Computed values

r2SCAN gives ZnAl2SiO6 (No. 74) a V/N of 9.4 Å3/atom.
r2SCAN gives BaSrCrRuO6 (No. 216) a V/N of 12.2 Å3/atom.
r2SCAN predicts that Li2MoTe3 (Amm2) has a V/N of 25.5 Å3/atom.
r2SCAN+rVV10 gives AgInO(AsO4) (No. 2) a V/N of 13.2 Å3/atom.
r2SCAN+U predicts that NiMnF4 (No. 109) has a V/N of 12.1 Å3/atom.
r2SCAN predicts that MoMn2 (No. 194) has a V/N of 13.5 Å3/atom.
r2SCAN gives HfNbMn4 (No. 160) a V/N of 15.3 Å3/atom.
r2SCAN gives Ti3C2 (No. 12) a V/N of 12.1 Å3/atom.
r2SCAN+rVV10 gives HoOCl (P4/ncc) a V/N of 19.5 Å3/atom. As measured, HoOCl (P4/nmm) has a volume of 16.68 Å³/atom (diffraction).
r2SCAN gives V4ZnSi3 (No. 140) a V/N of 13.1 Å3/atom.
r2SCAN+U predicts that GeVO3 (No. 148) has a V/N of 10.1 Å3/atom.
r2SCAN predicts that ZrTa2Ge3 (Pbam) has a V/N of 17.8 Å3/atom.
r2SCAN gives NiPd3S (No. 167) a V/N of 13.7 Å3/atom.
r2SCAN+D4 predicts that W3Se2S14 (No. 1) has a V/N of 23.3 Å3/atom.
r2SCAN predicts that Ba4Tc3O12 (No. 166) has a V/N of 13.7 Å3/atom.
r2SCAN gives GaBAs2 (I-42d) a V/N of 17.7 Å3/atom.
r2SCAN gives Cr2SnGe (No. 51) a V/N of 20.4 Å3/atom.
r2SCAN gives K3Rh2 (No. 2) a V/N of 49.5 Å3/atom.
r2SCAN predicts that GdIrO3 (Pnma) has a V/N of 11.7 Å3/atom.
r2SCAN+rVV10 predicts that InGeSb (No. 143) has a V/N of 30.5 Å3/atom.
r2SCAN+U+rVV10 predicts that Co2HfSnO6 (No. 164) has a V/N of 11.7 Å3/atom.
r2SCAN gives Be15SiB2C6 (No. 44) a V/N of 7.2 Å3/atom.
r2SCAN predicts that NbN2 (niobium dinitride) (No. 12) has a V/N of 15.0 Å3/atom.
r2SCAN gives CuInSiSe4 (No. 82) a V/N of 25.2 Å3/atom.